Simulation summary

Task: estimate the r²SCAN result for the Sn_P defect in KZnP [P63/mmc] (1 out of 8).
Answer: lattice parameter along the a axis 4.108 Å, unit-cell edge length c 10.34 Å, mean dopant-site bond length (CN = 3) 2.537 Å and per-atom volume change ΔV/V0 4.288 %

Task: estimate the HISS+SOC result for Bi2OS2 [C2/m].
Answer: calculated E_gap 1.84 eV
In experiments on Bi2OS2 (tetragonal layered, CeOBiS2 type, P4/nmm), the band gap is 0.99 eV (powder, diffuse reflectance).

Task: estimate the r2SCAN+SOC result for a Hf3N4(10-11) slab [R-3m] (thickness t = 14.6 Å).
Answer: electron affinity 4.08 eV

Q: What does BEEF-vdW give for a KHSe3(100) slab [P-1] (thickness t = 18.9 Å) (remark: doubtful: it includes the strain energy of another functional's geometry)?
A: The E_surf is 0.19 J/m^2.

Q: What does HSE give for NaRuPb2O6 [P21/c]?
A: The calculated E_gap is 0.00 eV.

Task: estimate the PBEsol+SOC result for Ta4C5 [I4/m].
Answer: calculated E_gap 0.00 eV

Task: estimate the r²SCAN result for TiSiC2 [P-4m2].
Answer: lattice parameter along the a axis 3.182 Å and unit-cell edge length c 9.258 Å

Task: estimate the HSE06+D3 result for a nanosheet of SrBi2O4 [R-3m] (1-layer) (remark: doubtful: two programs disagree under rVV10).
Answer: conduction-band effective mass 1.86 m0

Task: estimate the TASK result for CaH4SeO6 [C2/c].
Answer: onset of the high-absorption region (α ≥ 10/μm) 6.886 eV, reflectance at 589 nm 4.825 %, RI at 589 nm 1.563, absorption index k at 589 nm 0.000, RI at 193 nm 1.851 and absorption index k at 193 nm 0.047

Task: estimate the GGA-PBEsol result for a Ti2Mo3(11-20) slab [R-3m] (thickness t = 6.6 Å).
Answer: density of electronic states g(E) within roughly 0.2 eV on either side of the Fermi level 1.139 states/eV per atom

Q: What does HSEsol give for the Bi_Re defect in a sheet of ReOF2 (1 out of 8)?
A: The electron affinity is 6.46 eV.

Task: estimate the r²SCAN result for the Co_i[0] defect in Ta2Co3Au2 [R-3m] (28 atoms per supercell).
Answer: spin polarization around the Fermi energy -14.56 %, total spin magnetic moment of the cell 9.808 μ_B and largest local magnetic moment (spin contribution) 1.615 μ_B

Q: What does vdW-DF-cx give for the V_Ba[0] defect in BaMg2Sb2 [I4/mmm] (45-atom simulation cell, with respect to the elemental phases) (remark: doubtful: it includes the strain energy of another functional's geometry)?
A: The formation energy E_f is 4.03 eV.

Q: What does HSE06+D3(BJ) give for a nanosheet of ZnIn2Se4 [P3m1] (1-layer) (remark: doubtful: the run may have ended in a false, metastable or unconverged electronic or spin state)?
A: The calculated Eg^dir is 0.239 eV.
Experimentally, bulk ZnIn2Se4 (alloy, I-42m) has a smallest direct gap of 1.82 eV.

Task: estimate the r2SCAN+SOC result for a HfPdCu(110) slab [I4mm] (thickness t = 11.9 Å).
Answer: workfunction 4.41 eV

Task: estimate the rVV10 result for a neutral vanadium-on-Mo antisite (next to 6 S) in Mo3VS6Se2 [Cm] (24 atoms per supercell).
Answer: density of electronic states g(E) within roughly 0.4 eV on either side of the Fermi level 0.441 states/eV per atom, spin polarization around the Fermi energy -5.78 %, total spin magnetic moment of the cell 1.213 μ_B and largest local magnetic moment (spin contribution) 0.372 μ_B

Task: estimate the r²SCAN result for a CaTaIr(100) slab [P4/nmm] (thickness t = 8.9 Å).
Answer: average nearest-neighbor distance 2.715 Å, vertical distance between the film's topmost and bottommost nuclei 6.648 Å and shortest interatomic distance d_min 2.425 Å

Task: estimate the r²SCAN result for a Co3Ni(100) slab [I4/mmm] (thickness t = 3.5 Å).
Answer: calculated E_gap 0.00 eV

Q: What does rVV10 give for Hf3Ti2S5Se5 [Cm]?
A: The mean atomic volume is 23.2 Å^3/atom.

Q: What does LDA give for Sc5As4Se [I4/m] (remark: doubtful: it includes the strain energy of another functional's geometry)?
A: The enthalpy of formation is -1.58 eV per atom.

Task: estimate the r²SCAN result for Cd substituting for Ag (3-fold site) in Ag5Pb2O6 [P-31m] (1 in 10).
Answer: substitution energy E_sub -0.97 eV

Q: What does GGA-PBEsol give for a neutral Zn vacancy in Sc2Zn2O5 [P-3m1] (36-atom cell)?
A: The calculated maximum gap around the Fermi energy is 2.826 eV and the calculated energy gap between occupied and unoccupied states is 0.000 eV.

Task: estimate the MACE-MPA-0 (machine-learned potential) result for Nb3VGa2C2 [P3m1].
Answer: mean atomic volume 14.0 Å^3/atom

Task: estimate the GGA-PBEsol result for the (11-20) surface of MgCdSeTe [R3m] (8.8 Å film).
Answer: IP 5.70 eV